Task: estimate the optB86b-vdW result for RbAgC2 in P4/mmm.
Answer: volume 26.1 Å³/atom

Q: What does MS0 give for Ca4PBr5 in C2/m?
A: The volume is 31.3 Å³/atom.

When unstrained La4Se3O4 (Amm2) is measured, the volume is 21.02 Å³/atom (298 K, diffraction).
Task: estimate the AM05 result for La4Se3O4 in Amm2 (-2.4% biaxial strain in the (010) plane).
Answer: volume 19.9 Å³/atom

Q: What does PET-OMat-S (machine-learned potential) give for Pt3Cd in P-6m2?
A: The volume is 16.5 Å³/atom.

In the lab, PdGe (Pnma) at ambient pressure shows a volume of 15.75 Å³/atom (diffraction).
Task: estimate the vdW-DF3-opt2 result for palladium monogermanide in P213 (at 10 GPa).
Answer: volume 14.9 Å³/atom

Q: What does HSE06 hybrid DFT give for BaCd2N2 in P-3m1?
A: The volume is 17.8 Å³/atom.

Task: estimate the r²SCAN+SOC result for Mg2Y2LuIn in P-3m1 (+0.75% biaxial strain in the (0001) plane).
Answer: volume 26.6 Å³/atom

In the lab, SrO2 (I4/mmm) at ambient pressure shows a volume of 13.76 Å³/atom (diffraction).
Q: What does DFT (PBEsol) give for strontium peroxide in Immm (at 10 GPa)?
A: The volume is 13.6 Å³/atom.

Task: estimate the DFT (PBEsol) result for Cd2Mg4SOTe4 in C2.
Answer: volume 27.2 Å³/atom

Task: estimate the PET-MAD-S 1.6 (machine-learned potential) result for Sc2GeTe in R-3m.
Answer: volume 23.3 Å³/atom

Q: What does DFT-LDA give for Sr8RuIr3 in Pm-3m?
A: The volume is 28.6 Å³/atom.

Task: estimate the HSE06 hybrid DFT result for ZrNbGe2O8 in Immm (at 5 GPa).
Answer: volume 10.5 Å³/atom

Task: estimate the HSE06 hybrid DFT result for Cu2GaBSe4 in I-4.
Answer: volume 19.5 Å³/atom

Q: What does r²SCAN+rVV10 give for Au2Ag3 in R-3m?
A: The volume is 17.0 Å³/atom.

Task: estimate the HISS result for PbSi4C in Imm2 (-1.2% uniaxial strain along [010]).
Answer: volume 18.7 Å³/atom

Q: What does r2SCAN meta-GGA give for BaZnIn3 in I-4m2?
A: The volume is 28.0 Å³/atom.

Q: What does r2SCAN meta-GGA give for ordered PbGe0.5Si0.5Se4 in C2/m?
A: The volume is 25.9 Å³/atom.

Task: estimate the PET-OMat-S (machine-learned potential) result for CaMg2PAs in P3m1.
Answer: volume 22.8 Å³/atom

Task: estimate the r²SCAN+rVV10 result for ordered HfS0.5SeTe0.5 in P3m1.
Answer: volume 25.8 Å³/atom

Task: estimate the rev-vdW-DF2 result for GeBi2STe3 in R3m.
Answer: volume 31.8 Å³/atom

Task: estimate the MS-B86bl result for HfAuCu4 in F-43m.
Answer: volume 13.5 Å³/atom

Task: estimate the r2SCAN meta-GGA result for Sc3RhGa2 in P4/mmm.
Answer: volume 18.0 Å³/atom

In the lab, PtFe3 (Pm-3m) shows a volume of 14.49 Å³/atom (diffraction).
Task: estimate the EAM (force field) result for PtFe3 in R-3m.
Answer: volume 12.2 Å³/atom

Q: What does r2SCAN meta-GGA give for BeCd2O3 in Imm2 (-2.4% biaxial strain in the (001) plane)?
A: The volume is 12.1 Å³/atom.

Q: What does DFT (PBEsol) give for Nb5W3 in P4/mmm?
A: The volume is 16.7 Å³/atom.

Task: estimate the optB88-vdW result for Na2Cd2SSe2 in C2/m.
Answer: volume 27.1 Å³/atom

Task: estimate the SevenNet-l3i5 (machine-learned potential) result for RbBiSe2 in R-3m.
Answer: volume 33.0 Å³/atom

Task: estimate the DFT (PBEsol) result for Ba2HfFeO6 in Fm-3m (remark: doubtful).
Answer: volume 12.6 Å³/atom

Task: estimate the r2SCAN meta-GGA result for Cs2Li4BiSb in Pmm2.
Answer: volume 32.9 Å³/atom

Task: estimate the r2SCAN meta-GGA result for NbMoRuPt in Pmmm.
Answer: volume 15.3 Å³/atom

Experiment gives Ga2S3 (Cc) a volume of 21.34 Å³/atom (294 K, diffraction).
Q: What does SCAN+rVV10 give for monoclinic gallium(III) sulfide?
A: The volume is 21.5 Å³/atom.

Task: estimate the SCAN+rVV10 result for FeIn in P6/mmm.
Answer: volume 18.0 Å³/atom